[r2SCAN meta-GGA] Co6CrV (#187): shear modulus = 117 GPa, Young's modulus = 288 GPa
[DD-RSH-CAM with spin-orbit coupling] InS (#58): calculated band gap = 2.40 eV; vs experiment: band gap 2.11 eV (orthorhombic, single crystal, 10 K, optical absorption)
[HSE06 hybrid DFT] Sn2AgNa3O6 (#12): calculated band gap = 2.45 eV
[DFT-LDA] Zr3InN (Cmcm), (010) surface: surface energy = 1.89 J/m2
[HSEsol] BeCd15Mg8Se16S8 (#1): calculated band gap = 2.44 eV
[HSE06+D3] Al2InP3 (#9): calculated band gap = 2.26 eV
[GGA-PBEsol] Cu4SrAs2 (#166): density = 7.12 g/cm³, energy above competing phases = 39 meV/atom, states at Fermi level = 0.26 per eV per atom
[r2SCAN meta-GGA] Ca3Sn2O7 (Cmc21): density = 4.99 g/cm³, energy above competing phases = 25 meV/atom, cohesive energy = 5.31 eV/atom
[r2SCAN+rVV10, against HSE06's band edges] CdI2-type SiS2 (#164), phosphorus replacing sulfur (P_S): defect's donor level, below the conduction-band bottom = 1.21 eV, defect's acceptor level, above the valence-band top = 1.27 eV, defect's deepest level, from the nearer band edge = 1.01 eV
[r2SCAN+rVV10] BeIn32As28P4 (R3m), no spin: density = 5.50 g/cm³, cohesive energy = 3.21 eV/atom, states at Fermi level = 0.012 per eV per atom
[r2SCAN meta-GGA] Hg2AcCa (#225): bulk modulus = 47 GPa
[a hybrid's calculation of manganese's light (HSE06 ΔSCF on r2SCAN+U's structure, scaled to measurement)] Mg2SrCl6 (#162): energy of Mn²⁺'s emission = 2.003 eV